Calculated properties

* In2GaAs2Sb in Imm2, (010) surface, 19.3 Å film: HSE06+D3(BJ) calculated smallest direct gap 0.957 eV
* (001)-oriented AgCu2Sn surface in Cmcm, 6.6 Å film: PBEsol (remark: doubtful) DOS within ~0.2 eV of E_F 0.376 states/eV per atom
* H2Cd2O2BrCl in P3m1: PBE calculated largest gap near E_F 1.728 eV, calculated energy of the lowest unoccupied state relative to the highest occupied state 1.728 eV
* RhCo in P-6m2, (11-20) surface, 7.9 Å film: PBEsol surface energy γ 2.7 J/m2
* YNbB4 in Pmmm, neutral vacant Nb site (VNb), 24-atom cell, from the pure elements: PET-OMat-S (machine-learned potential) formation energy 4.5 eV
* FeCoTi2 in Fm-3m: r2SCAN (remark: doubtful) cell volume per atom 13 Å³ per atom
* (110)-oriented Ti2CN surface in P4/mmm, 8.5 Å film: PBE DOS within ~0.2 eV of E_F 0.247 states/eV per atom
* HfS2 (hafnium disulphide) in P63/mmc, sheet, 4 layers: MS2 electron affinity 6.1 eV
* AlB2-type niobium diboride, Zr incorporated on the Nb sublattice (ZrNb), 1 in 8: r2SCAN unit-cell edge length a 3.109 Å, unit-cell parameter c 3.351 Å, average distance from the dopant site to its 12 nearest neighbors 2.471 Å, volume change per atom 1.290 %
* La2YScO6 in Cm: HSE06 calculated smallest direct gap 5.090 eV
* YAlO3 (yttrium orthoaluminate) in R-3c: PBEsol mass density 5.417 g cm⁻³, average distance from each atom to its closest neighbor 1.956 Å, unit-cell edge length a 5.257 Å, unit-cell parameter c 12.60 Å, mean bond length at the Y site for 12-fold coordination 2.625 Å [measured: YAlO3 (Pnma): density = 5.37 g/cm³ (298 K, Ce-activated)]
* (11-20)-oriented EuGe2-type calcium disilicide surface, 7.7 Å film: LDA work function 4.1 eV
* Sn2Ge5Si in P3m1, Sb incorporated on the Sn sublattice (SbSn) (next to 3 Ge and 1 Si), 1 in 8: PBEsol unit-cell edge length a 4.155 Å, unit-cell parameter c 13.59 Å, average distance from the dopant site to its 4 nearest neighbors 2.637 Å, volume change per atom 0.421 %
* α-silicon nitride, neutral vacant N site (VN) (site 1 of 4), 28-atom cell, N-rich: PBEsol (remark: doubtful) formation energy 5.5 eV
* (100)-oriented AgLiS surface in Cmcm, 6.8 Å film: PET-MAD-S 1.6 (machine-learned potential) surface energy γ 0.4 J/m2
* Sc4YN5 in C2/m: PBE (remark: doubtful: the gap is so narrow that the bands may be crossed or inverted) calculated smallest direct gap 0.807 eV
* rock-salt ScS in Fm-3m, (110) surface, 9.1 Å film: PBEsol surface energy γ 1.2 J/m2
* Ti4Pt4Ge3Si in Amm2, Zr incorporated on the Ti sublattice (ZrTi) (site 2 of 3), 1 in 8: optB88-vdW (remark: doubtful: it includes the strain energy of another functional's geometry) substitutional energy -0.2 eV
* orthorhombic germanium monosulfide in Pnma: rev-vdW-DF2 unit-cell edge length a 10.57 Å, lattice constant b 3.684 Å, unit-cell parameter c 4.280 Å [measured: a = 10.494, b = 3.642, c = 4.305 Å (orthorhombic layered, single crystal, 300 K, single-crystal XRD, on the paper's own axes)]
* (110)-oriented Zn2SO surface in P4/mmm, 7.1 Å film: revPBE E_vac − E_VBM 4.9 eV
* (110)-oriented zinc-blende gallium(III) arsenide surface, 6.1 Å film: HSE06@PBE E_vac − E_VBM 5.4 eV [measured: ionisation energy = 5.47 eV (single crystal, (110) face, cleaved surface, photoelectric yield spectra)]
* Be4SeS3 in P-43m: PW91 calculated band gap 2.7 eV
* Ag (elemental silver) in R-3m, (0001) surface, 4.7 Å film: r2SCAN average distance from each atom to its closest neighbor 2.884 Å, distance between the top and bottom atomic planes of the slab 2.354 Å, closest atom–atom distance 2.884 Å
* Ba2FeNbO6 in P4/mmm, neutral Cu interstitial, 30-atom cell: r2SCAN (remark: not the ground state) DOS within ~0.4 eV of E_F 0.171 states/eV per atom, spin polarization around the Fermi energy -55.96 %, M_tot per cell 13.61 μB, maximum spin magnetic moment on a single atom 3.683 μB
* (110)-oriented CoNiAl2 surface in P4/mmm, 4.1 Å film: PBE DOS within ~0.2 eV of E_F 0.796 states/eV per atom, maximum spin magnetic moment on a single atom 0.000 μB
* Cd4Te3Se in P-43m: PBE electron effective mass m* 0.05 m_e
* BaAu5 in P6/mmm, Sr incorporated on the Ba sublattice (SrBa), 1 in 6: r2SCAN (remark: doubtful: the k-mesh, or the interpolation on it, may be too coarse) unit-cell edge length a 5.844 Å, unit-cell parameter c 4.492 Å
* CSi5 in C2/m: r2SCAN DOS within ~0.4 eV of E_F 0.045 states/eV per atom
* B2 ScRh in Pm-3m, neutral Rh on the Sc site (RhSc), 32-atom cell, Rh-rich: LDA (remark: doubtful: it includes the strain energy of another functional's geometry) formation energy 0.5 eV
* InSe in R3m, sheet, 3 layers: HSE06@PBE electron affinity 4.4 eV [measured: InSe (layered, R3m): electron affinity = 4.45 eV (few layers)]
* TiWTaC3 in Pm, neutral vacant Ta site (VTa) (site 1 of 2), 24-atom cell, from the pure elements: MS2 (remark: doubtful: it includes the strain energy of another functional's geometry) formation energy 4.4 eV
* 3R-MoSSe in R3m: LDA calculated band gap 0.6 eV [measured: MoSSe (P3m1): band gap = 1.96 eV (film, 1 layer, 13 K, scanning tunnelling spectroscopy)]